DFT results

ordered AgBr0.25I0.75 (space group P3m1) by r²SCANh+D4 -> calculated largest energy gap near the Fermi level 2.296 eV, calculated energy gap between occupied and unoccupied states 2.296 eV
ordered WSe0.25Te1.75 (space group Pm) by vdW-DF-cx -> calculated largest energy gap near the Fermi level 0.765 eV, calculated energy gap between occupied and unoccupied states 0.765 eV
SiC (space group Cmc2_1), N at the C position (NC) (site 1 of 2), doped with 25% nitrogen and biaxially strained by -1% in the (10-10) plane by PBE+D3 -> calculated largest energy gap near the Fermi level 1.610 eV, calculated energy gap between occupied and unoccupied states 0.000 eV; vs measured: undoped SiC (hexagonal, P63mc): band gap 3.0 eV (293 K)
galena (PbS) by HSE06 -> calculated largest energy gap near the Fermi level 1.008 eV, calculated energy gap between occupied and unoccupied states 1.008 eV; vs measured: band gap 0.41 eV (powder, diffuse reflectance)
InPS4 (space group I-4), neutral vacancy on the In sublattice (VIn), 30-atom host supercell by PBEsol -> calculated largest energy gap near the Fermi level 1.460 eV, calculated energy gap between occupied and unoccupied states 0.261 eV; vs measured: undoped InPS4 (I-4): band gap 3.44 eV
Na6S5O (space group P31m), neutral vacancy on the Na sublattice (VNa) (11-fold site), 36-atom host supercell by PBE -> calculated largest energy gap near the Fermi level 1.029 eV, calculated energy gap between occupied and unoccupied states 0.000 eV
ZrSnS3Se (space group P3m1), P at the S position (PS) (site 2 of 3), on 1 of 12 sublattice sites by PBE0 (remark: doubtful: the k-mesh, or the interpolation on it, may be too coarse) -> calculated largest energy gap near the Fermi level 0.829 eV, calculated energy gap between occupied and unoccupied states 0.612 eV, total spin moment per cell 1 μ_B, maximum local spin moment 0.142 μ_B
tetragonal PbTiO3 by PBE0 -> calculated largest energy gap near the Fermi level 3.676 eV, calculated energy gap between occupied and unoccupied states 3.676 eV
Y3AlN4 (space group R-3m) by PBEsol0 -> calculated largest energy gap near the Fermi level 1.903 eV, calculated energy gap between occupied and unoccupied states 1.903 eV
Li16Nb2N8O (space group R-3), neutral O interstitial, 27-atom cell by HSE06@PBE -> calculated largest energy gap near the Fermi level 4.165 eV, calculated energy gap between occupied and unoccupied states 4.165 eV
MgZn5O6 (space group P3m1), neutral vacancy on the O sublattice (VO) (site 2 of 6), 36-atom host supercell by WC -> calculated largest energy gap near the Fermi level 1.183 eV, calculated energy gap between occupied and unoccupied states 1.183 eV
MgCd2PAs (space group P3m1), neutral Cd vacancy (next to 3 As, 3 Cd and 1 P), 30-atom cell by PBE0 -> calculated largest energy gap near the Fermi level 0.848 eV, calculated energy gap between occupied and unoccupied states 0.000 eV